Computed values

crystal, symmetry, theory, result, experimental value
CsCl, "Amm2, no. 38", r2SCAN+rVV10, enthalpy of formation -2.3 eV atom⁻¹, "CsCl (Pm-3m): formation enthalpy = -443.1 kJ/mol (298.15 K, evaluated thermochemical data)"
Rb7CuF9, C2/m, r2SCAN meta-GGA, largest local moment 0.70 μB; spontaneous magnetization 0.00 T; energy gain of the FM state over the most stable alternative spin configuration -89 meV per magnetic atom, -
RbNaPb2Se3, "P-1, no. 2", r2SCAN+rVV10, theoretical smallest valence-to-conduction band separation at the same k-point 1.38 eV, -
RbNaP2O6, "P1, no. 1", r2SCAN meta-GGA, enthalpy of formation -2.4 eV atom⁻¹, -
TcRhGeAs, "Pmc2_1, no. 26", DFT (PBEsol), enthalpy of formation -0.4 eV atom⁻¹, -
LiFeP2O7, P21, r2SCAN+U, ρ 3.05 g/cm³, -
Th2SbTe4, "P4_2/nmc, no. 137", r2SCAN+rVV10, enthalpy of formation -1.0 eV atom⁻¹, -
K2Cr2S5, "Fdd2, no. 43", DFT (PBE), enthalpy of formation -0.7 eV atom⁻¹, -